DFT results

| Formula | Symmetry | System | observed | Method | Result |
|---|---|---|---|---|---|
| BiGaO₂ | Ibam | - | - | r2SCAN+rVV10 | mass per unit volume 7.03 g/cm^3; E_hull (compound itself excluded from the hull) 324 meV atom⁻¹; cohesive energy (E_coh) 4.13 eV/atom |
| ordered CuIn₀.₄Ga₀.₆S₂ | I4̄ | light: 638, lifetime: 1, gap: HSE06, bands: semilocal | - | HSE06, with r2SCAN's spin-orbit correction | calculated energy gap of the cell's light-absorbing material 1.74 eV |
| LaCo₂F₇ | Pnma | - | - | r2SCAN+U | ΔEf -3.15 eV/atom |
| MgAl₂GeC₃ | Pnma | - | - | r2SCAN meta-GGA | mass per unit volume 3.84 g/cm^3; cohesive energy (E_coh) 5.05 eV/atom |
| CuMgCoO₃ | P2₁/m | - | - | r2SCAN+U | ΔEf -1.69 eV/atom |
| BiIrS3 | Pnma | - | - | r2SCAN+rVV10 | mean atomic volume 20.0 Å³/atom |
| Sr3LaMo3O12 | P-1 | - | - | r2SCAN+U | mean atomic volume 13.0 Å³/atom |
| BiAl3Te3 | R-3m | (0001) surface | - | r2SCAN+rVV10 | ionization energy 5.27 eV |
| Cu₃CdTc₄O₁₂ | Im3̄ | - | - | r2SCAN+U | ΔEf -1.43 eV/atom |
| FeCuGa | P6₃/mmc | - | - | r2SCAN meta-GGA | mass per unit volume 8.26 g/cm^3; E_hull (compound itself excluded from the hull) 81 meV atom⁻¹; cohesive energy (E_coh) 3.84 eV/atom; DOS(EF) 0.43 per eV per atom |
| Cu3AsS4 | I-42m | - | Cu3AsS4 (Pmn21): formation enthalpy -172.2 kJ/mol, or -0.2231 eV/atom (powder, 298 K, EMF) | r2SCAN meta-GGA | ΔEf -0.28 eV/atom |
| Hf4Fe4Ge3Si4 | I4/mmm | - | - | r2SCAN meta-GGA | maximum local magnetic moment 1.87 Bohr magnetons; spontaneous magnetization 0.00 T; abs((N_↑ − N_↓)/(N_↑ + N_↓)) at EF 0.00 %; energy advantage of parallel spin alignment over the best alternative arrangement -48 meV per magnetic atom |
| MgAl₂Se₄ | P4̄2m | - | - | r2SCAN+rVV10 | mass per unit volume 3.75 g/cm^3; E_hull (compound itself excluded from the hull) 18 meV atom⁻¹; cohesive energy (E_coh) 4.01 eV/atom |
| molybdenum(III) oxide | Pbcn | (211) slab | - | r2SCAN meta-GGA | workfunction 4.50 eV |
| B₇Se₃ | C2/m | - | - | r2SCAN+rVV10 | mean atomic volume 14.1 Å³/atom |
| LaRuF₇ | P2₁ | - | - | r2SCAN+rVV10 | mean atomic volume 15.6 Å³/atom |